Computed values

Compound	Symmetry	System	Theory	Remark	Result	measured
IrPt3	P4/mmm	(110) surface, 5.9 Å film	optB88-vdW	-	DOS near E_F (about ±0.2 eV) 1.598 states/eV per atom	-
Ti3NbCN3	R3m	neutral Ti vacancy (site 3 of 3), 32-atom cell, from the pure elements	DFT (PBEsol)	-	E_f 4.19 eV	-
ordered GaSe0.5S0.5	P-6m2, #187	Sn_Ga (next to 1 Ga and 3 Se), substituted fraction x = 1/16	HSE03	-	calculated largest eigenvalue gap in the neighborhood of the Fermi level 1.263 eV; calculated occupied-unoccupied gap 0.000 eV	-
Al2InP3	P3m1, #156	-	DFT (PBEsol)	-	calculated E_gap 1.29 eV	-
ordered In0.5Ga0.5N	I-42d, #122	(1 1 0) slab, 6.8 Å slab	PET-OMAD-S (machine-learned potential)	-	specific surface energy 1.60 J/m²	-
NiZnAs2Te2	Pmn21	(100) surface, 6.5 Å film	DFT (PBEsol)	-	WF 4.51 eV	-
ordered NbAs0.5P0.5	Imm2, #44	(0 1 0) slab, 6.8 Å slab	DFT (PBE)	-	WF 4.60 eV	-
kochkarite (Bi4PbTe7)	-	V_Bi^0 (site 2 of 2), supercell of 36 atoms	DFT-LDA	doubtful: the moment doesn't fit the electron count, so bands are partly filled on this k-mesh	total spin magnetic moment of the cell 1.17 Bohr magnetons; largest on-site spin moment 0.158 Bohr magnetons	-
tin carbide	-	2D sheet	SCAN	-	ionization energy 4.71 eV	-
dihafnium sulfide	P63/mmc, #194	Zr_Hf, 25% Zr-doped, under -0.8% (0001) epitaxial strain	WC	-	DOS near E_F (about ±0.4 eV) 0.475 states/eV per atom	-
TiHfGe2O8	Immm, #71	Hf_Ge^0, 36-atom supercell, elemental reference states	LAK	doubtful: it includes the strain energy of another functional's geometry	E_f -5.45 eV	-
titanium aluminide	P-6m2, #187	(11-20) slab, 5.8 Å slab	r2SCAN meta-GGA	doubtful: it includes the strain energy of another functional's geometry	specific surface energy 1.55 J/m²	-
LaNbO4	I41/a	-	DFT-LDA	doubtful: it includes the strain energy of another functional's geometry	heat of formation -3.42 eV per atom	-
orthorhombic tin selenide	Pnma, #62	2D sheet, N = 4 layers	rev-vdW-DF2	-	CBM depth below vacuum 3.87 eV	SnSe (orthorhombic (GeS-type, Pnma)): electron affinity = 4.03 eV ((100) face, photoemission plus optical absorption)
ordered GaTe0.5Se0.5	P-3m1, #164	2D sheet, N = 3 layers	PBE+D3(BJ)	-	cleavage energy E_cl 0.31 J/m²	-
beta-vanadium pentoxide	-	-	PBE+D3(BJ)	-	calculated minimum direct energy gap 1.782 eV	V2O5 (Pmmn): smallest direct gap = 2.3 eV (powder, diffuse reflectance)
AlCoPt	I4mm, #107	-	MACE-MPA-0 (machine-learned potential)	-	volume 13.1 Å³/atom	-
SnGeSi2O8	Pmmm, #47	-	DFT (PBEsol)	-	volume 9.4 Å³/atom	-
Al3NiRhIr	P4mm, #99	(1 1 0) slab, 6.3 Å slab	DFT (PBE)	-	specific surface energy 1.72 J/m²	-
GaAlN2	R-3m	(11-20) surface, 5.9 Å film	DFT (PBEsol)	-	average distance from each atom to its closest neighbor 1.924 Å; slab thickness between the outermost nuclei 4.298 Å; minimum atomic pair distance r_min 1.900 Å	-
ordered Ga0.4Al0.6As	R3m, #160	-	DFT (PBE)	-	volume 23.6 Å³/atom	-
Ni2Rb3KO4	Amm2, #38	-	DFT (PBE)	-	volume 23.0 Å³/atom	-
ordered Ga0.6Al0.4As	P1, #1	V_As^0 (site 3 of 5), supercell of 30 atoms	LAK	doubtful	total spin magnetic moment of the cell 1 Bohr magnetons	-
Si2CGe	P3m1, #156	(11-20) slab, 5.2 Å slab	PBE+D3(BJ)	doubtful: it includes the strain energy of another functional's geometry	specific surface energy 0.87 J/m²	-